When MgAgSb (I-4c2) is measured, the band gap is 0.16 eV (estimate from experiment). Calculations on tetragonal MgAgSb in I-4c2, No. 120 with r2SCAN yield a calculated E_gap of 0.22 eV. Calculations on the orthorhombic Sc₄C₅ (201) surface in Pbam, No. 55 with r2SCAN+rVV10 yield a work function φ of 2.97 eV. Calculations on Zn2SnGeN4 in Pmn21 with r2SCAN+rVV10 yield an enthalpy of formation of -0.26 eV per atom. Calculations on the (110) surface of CdSiP2 in I-42d with the study of adsorption in HSE06 (starting from r2SCAN+rVV10's structures) yield a HSE06 adsorption energy of O of 0.33 eV, a HSE06 adsorption energy of S of -0.06 eV and a ΔΔE_ads(O − S) from HSE06 hybrid DFT of 0.38 eV.